Simulation summary

* L10 PdMn [P4/mmm]: GGA-PBE (remark: not the ground state) softest optical mode frequency at q = 0 (negative if unstable) 184.2 cm^-1
* tetragonal LiInO2 (lithium indium oxide) [P4/nmm]: PBE+D3(BJ) (remark: doubtful) ε(0) 49
* chalcopyrite AgGaSe2 [I-42d], -3.6% biaxial strain in the (001) plane, other dimensions held: CHGNet 0.3.0 (machine-learned potential) (remark: without LO-TO splitting) highest-frequency Γ mode without LO–TO splitting 190 cm^-1; vs lab value: unstrained AgGaSe2 (I-42d): highest zone-centre phonon = 252 cm⁻¹ (by infrared spectroscopy)
* tetragonal ordered Zn0.5Cd0.5O [P4/mmm], (100) plane strained biaxially by +3.6%: LDA density of states within about 0.2 eV of the Fermi energy 0.078 states/eV per atom, strain energy E_s 23.42 meV atom⁻¹, mean in-plane stress σ_∥ (positive = tensile) 9.142 GPa
* Ta5C3Si2 [C2/m], at 3 GPa: GGA-PBEsol density of states within about 0.2 eV of the Fermi energy 0.381 states/eV per atom
* trigonal AuGaAlP3 [P3m1]: GGA-PBEsol volume per atom 20 Å³/atom
* rhombohedral CuZn6O7 [R3m]: MACE-MPA-0 (machine-learned potential) softest optical mode frequency at q = 0 (negative if unstable) 36.09 cm^-1
* hexagonal AlBN2 [P-6m2], under 4 GPa: MACE-MPA-0+D3(BJ) (machine-learned potential) softest optical mode frequency at q = 0 (negative if unstable) -295.2 cm^-1
* tetragonal Na4SrTe2F2 [P4/mmm]: PBE+D4 formation enthalpy -1.6 eV atom⁻¹
* monoclinic Ag3Cu3Sn2 [Pm], (001) plane strained biaxially by +3%: GGA-PBEsol lattice parameter along the a axis 5.223 angstrom, b-axis length 4.654 angstrom, cell parameter along the c axis 5.485 angstrom, ρ 9.369 g/cm3, average nearest-neighbor distance 2.712 angstrom, minimum distance from Sn to its nearest neighbors 2.702 angstrom
* tetragonal FeCoGa2 [P4/mmm], uniaxially strained by -3.6% along [110], zero transverse strain: MACE-MPA-0 (machine-learned potential) strain energy E_s 14.40 meV atom⁻¹, stress along the uniaxial loading direction (positive for tension) -11.18 GPa
* cubic LiGa3 [Pm-3m], with the lattice vectors of LiAl3: LDA (remark: doubtful) ⟨v_F⟩ 12.90 10⁵ m/s